Calculated properties

BEEF-vdW predicts that AgCd2GaS4 (space group Pmn21) has a volume per atom of 24.7 A^3/atom. Measurements on it find a volume of 23.30 Å³/atom (293 K, diffraction).

optB88-vdW predicts that AlB2-type B2Ho has a volume per atom of 11.9 A^3/atom. Measurements on B2Ho (P6/mmm) find a volume of 11.85 Å³/atom (diffraction).

r²SCAN+D4 predicts that tetragonal AgGaS2 has a volume per atom of 21.2 A^3/atom. As measured, it has a volume of 21.30 Å³/atom (diffraction).

vdW-DF-cx gives MgCu2-type HfMo2 a volume per atom of 17.6 A^3/atom. Experiment gives it a volume of 17.90 Å³/atom (diffraction).

r²SCANh predicts that tetragonal Na3S4Sb has a volume per atom of 23.3 A^3/atom. In experiments on Na3S4Sb (P-421c), the volume is 23.39 Å³/atom (diffraction).

r²SCAN+D4 gives AsRb3S11Ta2 (space group Cc) a volume per atom of 26.3 A^3/atom. In the lab, AsRb3S11Ta2 (Cc) shows a volume of 25.67 Å³/atom (100 K, diffraction).

SCAN gives AlNTi2 (space group P63/mmc) a volume per atom of 13.0 A^3/atom.

DFT (r2SCAN) predicts that rock-salt VO (space group Fm-3m) has a volume per atom of 9.7 A^3/atom. Experiment gives it a volume of 8.74 Å³/atom (diffraction).

rev-vdW-DF2 predicts that monoclinic GeP has a volume per atom of 20.9 A^3/atom. Experiment gives it a volume of 20.75 Å³/atom (90 K, diffraction).

vdW-DF-cx gives SrGe2 (space group P-3m1) a volume per atom of 24.8 A^3/atom. Measurements on SrGe2 (P-3m1) find a volume of 25.11 Å³/atom (diffraction).

RPBE gives O2Ru (space group P42/mnm) a volume per atom of 10.9 A^3/atom. Measurements on it find a volume of 10.46 Å³/atom (diffraction).

vdW-DF2 predicts that B3 MgS has a volume per atom of 23.6 A^3/atom. In experiments on MgS (Fm-3m), the volume is 17.61 Å³/atom (diffraction).

HSEsol predicts that NbI5 (space group P-1) has a volume per atom of 38.6 A^3/atom. Experimentally, NbI5 (P-1) has a volume of 37.95 Å³/atom (diffraction).

BLYP gives orthorhombic Ba2SiO4 (space group Pnma) a volume per atom of 17.1 A^3/atom. In experiments on it, the volume is 15.84 Å³/atom (diffraction).

AM05 gives Cs2SnI6 (space group Fm-3m) a volume per atom of 47.2 A^3/atom. Measurements on it find a volume of 43.67 Å³/atom (293 K, diffraction).

DFT (PBEsol) gives double perovskite AgBr6Cs2Tl a volume per atom of 33.3 A^3/atom.

optB86b-vdW predicts that A15 SnV3 has a volume per atom of 14.9 A^3/atom. Measurements on SnV3 (Pm-3n) find a volume of 14.99 Å³/atom (diffraction).

RPBE predicts that B2Co3Lu (space group P6/mmm) has a volume per atom of 10.9 A^3/atom. In the lab, it shows a volume of 10.77 Å³/atom (diffraction).

r²SCAN+D3 gives Be12Ti (space group I4/mmm) a volume per atom of 8.3 A^3/atom.

vdW-DF-cx gives CoPS3 (space group C2/m) a volume per atom of 17.0 A^3/atom.

DFT (PBE) predicts that siderite (FeCO3) (space group R-3c) has a volume per atom of 9.9 A^3/atom. Measurements on it find a volume of 9.75 Å³/atom (diffraction).

vdW-DF3-opt2 predicts that Heusler Co2MnSn has a volume per atom of 13.1 A^3/atom. In the lab, Co2MnSn (Fm-3m) shows a volume of 13.57 Å³/atom (diffraction).

r²SCAN+D3 predicts that orthorhombic GdMnO3 has a volume per atom of 11.5 A^3/atom. In experiments on it, the volume is 11.59 Å³/atom (diffraction).

r²SCAN+D4 gives VCo3 (space group P63/mmc) a volume per atom of 10.8 A^3/atom. When VCo3 (P6/mmm) is measured, the volume is 11.21 Å³/atom (diffraction).